DFT results

[PET-OMat-S (machine-learned potential)] Fe2CoNi [Imm2]: volume = 11 Å^3/atom
[WC] Ta3VO10 [Pm], at 9 GPa: volume = 12 Å^3/atom
[PET-MAD-S 1.6+D3(BJ) (machine-learned potential)] MgCdZn2Te4 [Pm] (remark: without LO-TO splitting): maximum zone-center phonon frequency (no LO-TO splitting) = 271 cm^-1
[DFT-PBE] LiCa4GaAs4 (lithium calcium gallium arsenide) [Cm, No. 8], +0.8% uniaxial strain along [001]: E(ε) − E(0) = 0.204 meV/atom, σ (uniaxial, tension positive) = 0.338 GPa
[DFT-PBE] cubic perovskite KMnF3 [Pm-3m] (remark: not the ground state): unit-cell parameter a = 4.248 Å, volumetric mass density = 3.272 g/cc, avg. NN distance rNN = 2.300 Å; vs observed: a = 4.191 Å (cubic perovskite, 298 K), density = 3.42 g/cm³ (perovskite)
[PBE+D3(BJ)] Sn4ZrSe10 (tin zirconium selenide) [P-3m1, No. 164], on the lattice of Sn4GeSe10 (remark: doubtful: the gap is so narrow that the bands may be inverted): harmonic mean of the directional hole effective masses = 0.442 m₀
[GW (G₀W₀@PBE)] GeTiO3 [Amm2]: computed Eg = 3.7 eV
[DFT-PBE] TiWO5 (titanium tungsten oxide) [Amm2, No. 38], -2.4% biaxial strain in the (001) plane (remark: doubtful): D(E) averaged from about 0.2 eV below to about 0.2 eV above EF = 0.086 states/eV per atom
[DFT (LDA)] gamma-MoC, +1.5% shear strain between [1-100] and [11-20]: D(E) averaged from about 0.2 eV below to about 0.2 eV above EF = 0.214 states/eV per atom, average electron speed at the Fermi level = 5.589 10⁵ m/s
[AM05] GeNi2O4 [I-42m]: max. atomic spin moment ms = 1.544 μB; vs observed: GeNi2O4 (spinel, Fd-3m): ordered moment = 2.2 μB (for Ni, neutron diffraction)
[DFT-PBE] chalcopyrite-type NaPN2, -0.8% biaxial strain in the (001) plane: E(ε) − E(0) = 0.892 meV/atom, average in-plane stress (tensile positive) = -1.612 GPa
[PET-OMat-S (machine-learned potential)] ordered Hf0.5Ti0.5O2 [P2/c, No. 13], -0.8% biaxial strain in the (001) plane: volume = 11 Å^3/atom
[DFT-PBE] hcp Cd: volume = 23 Å^3/atom; vs observed: volume = 21.59 Å³/atom (diffraction)
[DFT-PBEsol] GaN (gallium nitride), +3% biaxial strain in the (0001) plane: unit-cell parameter a = 3.277 Å, lattice parameter c = 5.110 Å, volumetric mass density = 5.850 g/cc, avg. NN distance rNN = 1.960 Å, minimum first-shell coordination distance d_min of Ga = 1.960 Å, longest Ga–neighbour distance in the first coordination sphere = 1.984 Å; vs observed: GaN (wurtzite, P63mc): a = 3.189, c = 5.186 Å (single crystal, 5e+19 carriers per cm³, 298 K, platelets grown at high pressure, high free-electron concentration, X-ray diffraction); unstrained GaN (hexagonal, P63mc): density = 6.1 g/cm³ (293 K)
[DFT-PBE] CsAgO [I4/mmm]: volumetric mass density = 4.986 g/cc, avg. NN distance rNN = 2.394 Å, unit-cell parameter a = 10.42 Å, lattice parameter c = 6.306 Å, ⟨dNN⟩ (Cs site, 4-fold coordination) = 3.102 Å; vs observed: a = 10.243, c = 6.168 Å; CsAgO (KAgO type, I-4): density = 5.1 g/cm³ (directly measured density)
[WC] As1 Bi3 Se3 Te3, freestanding sheet: E_vac − E_CBM = 4.8 eV
[PBE+D3(BJ)] In2O2ClBr [Pmm2], +0.75% shear strain between [100] and [001]: lowest zone-center optical phonon frequency (negative if imaginary) = 51.78 cm^-1, ε∞ (isotropic average) = 3.947
[GFN1-xTB (tight binding)] Ge5 Sn1 [P-62m, No. 189]: lowest zone-center optical phonon frequency (negative if imaginary) = 43.67 cm^-1
[MACE-MPA-0 (machine-learned potential)] BaPbHf2S6 (barium lead hafnium sulfide) [P4/mmm, No. 123]: lowest zone-center optical phonon frequency (negative if imaginary) = -88.90 cm^-1
[HSE06@PBE] LiSbCl2I2 [P3m1], at 3 GPa: computed Eg = 2.4 eV
[MACE-MPA-0 (machine-learned potential)] ordered Ge0.25Si0.75O2 [P321, No. 150], P321 order with 50% unlike pairs: E_f = -2.7 eV/atom
[PET-OMat-S+D3(BJ) (machine-learned potential)] Cs3Bi7Se12 [Cm], +1% uniaxial strain along [100]: volume = 33 Å^3/atom; vs observed: unstrained Cs3Bi7Se12 (Cm): volume = 33.29 Å³/atom (293 K, diffraction)
[DFT-PBE] ScTiN2 (scandium titanium nitride) [Pmmn, No. 59], on the lattice of ScInN2: D(E) averaged from about 0.2 eV below to about 0.2 eV above EF = 0.402 states/eV per atom
[DFT-PBE] Bi4Ti3O12 (bismuth titanium oxide) [C2/m, No. 12], at 12 GPa: longest O–neighbour distance in the first coordination sphere = 2.754 Å, volume change = -10.51 %